MgZn₂O₃ (112̄0) (No. 156), 4.9 Å thick film by PBE+D3(BJ) → electron affinity χ 3.75 eV
anhydrite (calcium sulphate), (001) face, 3.5 Å thick film by HSE06 → electron affinity χ 1.60 eV
SnSi₃C₂Ge₂ (112̄0) (No. 156), 9.1 Å thick film by r²SCAN → electron affinity χ 4.49 eV
beta-Sn3N4 (P63/m), (0001) surface, 5.2 Å film by PBEsol → electron affinity χ 5.66 eV
Mg₂CdZnO₄ (112̄0) (No. 166), 7.7 Å thick film by PBE → electron affinity χ 4.10 eV
SnPtS₂Se₂ (No. 6), two-dimensional crystal, 2L by PBE+D3(BJ) (remark: doubtful) → electron affinity χ 4.43 eV
GaAlNP (112̄0) (No. 156), 5.3 Å thick film by PBEsol → electron affinity χ 4.42 eV
α-germanium monoselenide, two-dimensional crystal, 3L by HSE06@PBE → electron affinity χ 3.43 eV; vs experimental value: GeSe (Pnma): electron affinity 4.27 eV (ionisation energy less the band gap)
α-stannous oxide (No. 129), two-dimensional crystal, 3L by LDA → electron affinity χ 4.13 eV; vs experimental value: SnO (P4/nmm): electron affinity 3.8 eV (printed film about 4 nm thick, UPS)
monoclinic gallium(III) oxide (100), 11.9 Å thick film by r²SCAN → electron affinity χ 4.45 eV; vs experimental value: electron affinity 4 eV (single crystal, (100) face, photoemission spectroscopy)
zincblende gallium(III) arsenide (110), 16.3 Å thick film by PBE → electron affinity χ 4.19 eV; vs experimental value: electron affinity 4.07 eV (single crystal, (110) face, photoelectric threshold minus gap)
ordered In₀.₅Ga₀.₅P (112̄0) (No. 156), 10.0 Å thick film by HSE06 → electron affinity χ 3.59 eV